{"formula": "fluorite-type AuGa₂(111) surface", "case": "7.0 Å thick layer", "xc": "PBEsol+D3", "N(E) within ~0.2 eV of E_F [states/eV per atom]": 0.402}
{"formula": "Bi₃Fe₃S₈", "sg": "R3̄m", "xc": "PW91", "N(E) within ~0.4 eV of E_F [states/eV per atom]": 0.703, "spin polarisation of the electronic states near the Fermi level [%]": -56.13, "highest spin moment of any atom [μ_B]": 3.395}
{"formula": "Cd₃Hg₃S₂Se₄", "sg": "P3m1", "case": "Sb substituting for Se (Sb_Se) (site 2 of 4), 25% Sb-doped", "xc": "TPSS", "remark": "doubtful", "total spin moment m_s of the cell [μ_B]": 0.111, "highest spin moment of any atom [μ_B]": 0.035}
{"formula": "InGaPAs", "sg": "C222", "case": "Ge substituting for P (Ge_P) (next to 4 In), (110) biaxial strain ε_∥ = -2.4% (ordered-cell indexing), 12.5% Ge", "xc": "PBE", "unit cell dimension a [Å]": 5.696, "b lattice parameter [Å]": 5.992, "unit cell dimension c [Å]": 11.46, "average distance from the dopant site to its 4 nearest neighbors [Å]": 2.586, "relative change in volume per atom [%]": 0.402}
{"formula": "ZrTiO₄", "sg": "P2/c", "measured": "ZrTiO4 (alloy, Pbcn): band gap 3.65 eV (diffuse reflectance at room temperature)", "xc": "HSEsol", "calculated E_gap [eV]": 4.2}
{"formula": "Ti₅CN₄", "sg": "R3̄m", "case": "Zr substituting for Ti (Zr_Ti) (site 1 of 3), 6.67% Zr-doped", "xc": "LDA", "N(E) within ~0.4 eV of E_F [states/eV per atom]": 0.353}
{"formula": "GaBAs2", "sg": "R3m", "case": "(11-20) surface, 14.9 Å film", "xc": "HSE06@PBE", "E_vac − E_CBM [eV]": 4.1}
{"formula": "NbSe2", "case": "As substituting for Se in a sheet, under -0.75% of biaxial strain in its plane, 12.5% As", "xc": "r²SCAN", "remark": "doubtful", "WF [eV]": 5.5}
{"formula": "epsilon-Fe2N-type W₂C", "case": "F substituting for C (F_C) (site 1 of 2), 1 out of 9", "xc": "PBEsol", "remark": "doubtful: it includes the strain energy of another functional's geometry", "substitution energy E_sub [eV]": 3.2}
{"formula": "BVCGe", "sg": "R3m", "xc": "PBE+D3(BJ)", "average volume per atom [Å³ per atom]": 11}
{"formula": "W₂S₃Se", "sg": "P3m1", "case": "neutral Cu interstitial (Cuᵢ), 24-atom simulation cell, +1% equibiaxial strain parallel to (0001)", "xc": "PBE+D3(BJ)", "maximum host-atom displacement [Å]": 0.229}
{"formula": "TiCu2", "case": "(001) film, about 9 Å thick (on the ordered crystal's own axes)", "xc": "optB88-vdW", "N(E) within ~0.2 eV of E_F [states/eV per atom]": 0.727}
{"formula": "4H-SnS₂", "xc": "MACE-MPA-0+D3(BJ) (machine-learned potential)", "average volume per atom [Å³ per atom]": 22}
{"formula": "CoCuSbAs", "sg": "P3m1", "xc": "MACE-MPA-0 (machine-learned potential)", "remark": "without LO-TO splitting", "highest Γ-point phonon frequency [cm-1]": 227}
{"formula": "orthorhombic GeSe", "case": "isolated sheet, layer count 3", "measured": "GeSe (orthorhombic (GeS-type, Pnma)): ionisation energy 5.47 eV (photoemission)", "xc": "rev-vdW-DF2", "VBM depth below vacuum [eV]": 4.7}
{"formula": "alpha-Fe", "measured": "ordered moment 2.18 μB (for Fe, spin moment, 3d plus 4s, neutron diffraction)", "xc": "PBE+SOC", "N(E) within ~0.4 eV of E_F [states/eV per atom]": 0.938, "highest spin moment of any atom [μ_B]": 2.241}